Calculated properties

| formula | symmetry | system | measured | method | remark | result |
|---|---|---|---|---|---|---|
| rocksalt calcium sulphide | Fm3̄m, no. 225 | external pressure of 2 GPa | CaS (NaCl structure, Fm-3m) at ambient pressure: smallest direct gap 5.34 eV (2 K, at X) | GW (G0W0@LDA) | - | calculated smallest direct gap 4.933 eV |
| cubic boron nitride | - | +1% (110) biaxial strain | unstrained BN (cubic, F-43m): thermal conductivity 6 W/(cm K) (polycrystal) | PET-OMat-S (machine-learned potential) | - | mean lattice thermal conductivity at 300 K 671.2 W/(m K); mean lattice thermal conductivity at 300 K with a single isotope of each element 1395 W/(m K) |
| MgSiO₃ (magnesium metasilicate) | R3̄c, no. 167 | - | MgSiO3 (enstatite, Pbca): band gap 8.8 eV (300 K, normal-incidence specular reflectance) | HSE06@PBE | - | calculated band gap 5.7 eV |
| CNaOP | R3m, no. 160 | - | - | vdW-DF-C09 | - | volume 19 Å³/atom |
| AlCu₂Ru | Fm3̄m, no. 225 | - | - | DFT (PBEsol) | without LO-TO splitting | highest zone-center phonon 276 cm-1 |
| GeSi₂Sn | Fmm2, no. 42 | uniaxial [010] strain of -1.5%, laterally clamped | - | DFT (r2SCAN) | - | energy relative to the unstrained cell 2.004 meV/atom; uniaxial stress, positive in tension -1.577 GPa |
| AsAuBa | P6₃/mmc, no. 194 | - | - | PET-OMAD-S (machine-learned potential) | without LO-TO splitting | highest zone-center phonon 153 cm-1 |
| C₂VZr | R3̄m, no. 166 | - | - | DFT (r2SCAN) | - | density of states within about 0.2 eV of the Fermi level 0.434 states/eV per atom; mean Fermi velocity 4.157 10⁵ m/s; Drude plasma energy (mean over directions) 4.569 eV; Drude plasma energy (in the basal plane) 4.268 eV; Drude plasma energy (along c) 5.118 eV; resistivity times mean free path, ρλ (mean over directions) 11.24 10⁻¹⁶ Ω m² |
| rhombohedral aluminum trifluoride | - | - | volume 10.92 Å³/atom (diffraction) | DFT (PBEsol) | - | volume 11 Å³/atom |
| AgAlS₂ (silver aluminum disulfide) | P3m1, no. 156 | +0.75% axial strain in the [0001] direction | - | MACE-MPA-0 (machine-learned potential) | - | energy relative to the unstrained cell 0.428 meV/atom; uniaxial stress, positive in tension 0.971 GPa |
| AlB2-type HfB2 | P6/mmm | at 10 GPa | - | DFT (PBEsol) | - | change in volume -3.481 % |
| SnO₂ (stannic oxide) | I4̄2d, no. 122 | - | SnO2 (P42/mnm): Poisson's ratio 0.29 (298 K); SnO2 (rutile, P42/mnm): longitudinal speed of sound 6.91 km/s (polycrystal), transverse speed of sound 3.818 km/s (298 K, Hill average from single-crystal constants, ultrasonic pulse), Debye temperature 563 K | DFT (PBEsol) | - | elastic constant C33 12.33 GPa; elastic constant C44 4.42 GPa; Poisson's ratio (Hill average) 0.317; longitudinal speed of sound in a polycrystal 2.309 km/s; transverse speed of sound in a polycrystal 1.194 km/s; elastic Debye temperature 142.3 K |